Simulation summary

vdW-DF-C09 gives Rb2InScF6 (Fm-3m) a calculated minimum direct energy gap of 3.752 eV.
HSE06@PBE predicts that Mg5ZnO6 (P31m, trigonal) has a calculated minimum direct energy gap of 4.725 eV.
GGA-PBE gives YAl3O6 (R3, rhombohedral) (under uniaxial strain of -2.4% in the [0001] direction) a calculated minimum direct energy gap of 5.082 eV.
r²SCAN gives GeSi2O6 (C222, orthorhombic) a calculated minimum direct energy gap of 5.244 eV.
GGA-PBEsol gives Al2O3 (Pna21) (-1% biaxial strain in the (001) plane) a calculated minimum direct energy gap of 5.055 eV. In the lab, unstrained Al2O3 (α (sapphire), R-3c) shows a band gap of 8.8 eV.
HSE06@PBE predicts that MoSTe (R3m, rhombohedral) ((0001)-plane biaxial strain: -2.4%) has a calculated minimum direct energy gap of 1.766 eV.
PBE0 predicts that ScLuO3 (I4/mcm, tetragonal) has a calculated minimum direct energy gap of 3.694 eV.
HSE06@PBE predicts that Pb2GeSiO8 (C2/m) (remark: doubtful: the step to a band edge, which was taken from another method's bands, may not hold here) has a calculated minimum direct energy gap of 0.320 eV.
HSE06+D3(BJ)-ATM predicts that ordered InGa0.5Al0.5O3 (P-6m2, hexagonal) (under uniaxial strain of +1.5% in the [11-20] direction) has a calculated minimum direct energy gap of 4.067 eV.
HSE06@PBE predicts that CsAlO2 (cesium aluminate) (Fd-3m, cubic) has a calculated minimum direct energy gap of 5.954 eV.
GGA-PBEsol gives zincblende gallium arsenide a calculated minimum direct energy gap of 0.418 eV. When GaAs (F-43m) is measured, the band gap is 1.4 eV (300 K).
GGA-PBE predicts that cubic perovskite YAlO3 (Pm-3m) has a calculated minimum direct energy gap of 3.444 eV.
GW (G0W0@PBE) gives β-gallium(II) sulfide (P63/mmc, hexagonal) ((0001)-plane biaxial strain: +3%, cell clamped out of plane) a calculated minimum direct energy gap of 2.084 eV. In the lab, unstrained GaS (P63/mmc) shows a smallest direct gap of 3.05 eV.
r²SCAN gives LuNbO4 (P-4m2) a calculated minimum direct energy gap of 2.361 eV.
GW (G0W0@PBE) predicts that MgZnSe2 (P3m1) (+1.6% biaxial strain in the (0001) plane) has a calculated minimum direct energy gap of 2.747 eV.
GW (G0W0@LDA) predicts that rocksalt potassium chloride (Fm-3m, cubic) has a calculated minimum direct energy gap of 7.981 eV. Experimentally, it has a band gap of 8.5 eV.